formula & space group & method & calculated E$_{gap}$ [eV] & lab value \\
\hline
Sr$_{16}$Rh$_8$Ta$_7$PO$_{48}$ & I4/m & r²SCANh & 2.06 & - \\
Ca$_2$CuZn$_2$P$_3$ & P6$_3$/mmc & r²SCANh & 0.95 & - \\
Ni7Si & Fm-3m & GGA-PBEsol & 0.00 & - \\
In$_6$WO$_{12}$ & R$\bar{3}$ & r²SCANh & 3.62 & - \\
ordered Hg$_{0.125}$Zn$_{0.875}$InPS & P1 & HSE & 1.56 & - \\
Ag2HgGeSe4 & Pmn21 & r²SCAN+rVV10 & 0.00 & - \\
calcium metaborate(I) & - & r²SCAN & 5.97 & - \\
Ba$_2$SnTe$_3$ & P$\bar{3}$m1 & G0W0 with spin-orbit coupling & 2.06 & - \\
HgIn$_4$Se$_3$ & Pmn2$_1$ & HSEsol & 0.11 & - \\
ordered Ag$_5$Ge$_{0.125}$Si$_{0.875}$O$_4$ & Cm & HSEsol & 1.66 & - \\
BiIn2Se4I & Pnma & G0W0 with spin-orbit coupling & 1.97 & - \\
Bi2O2(TeO3) & Aem2 & HSE & 3.22 & band gap 3.21 eV \\
Zn$_3$Al$_2$Te$_6$ & R3 & DD-r²SCANH with spin-orbit coupling & 2.55 & - \\
LaTiBi$_3$ & Pbcm & r²SCAN+rVV10 & 0.00 & - \\
ordered ZnSe$_{0.2}$S$_{0.8}$ & I$\bar{4}$m2 & HSE & 3.09 & - \\
Ba$_{12}$La$_7$LuTi$_8$Nb$_8$O$_{60}$ & P3m1 & HSE & 4.05 & - \\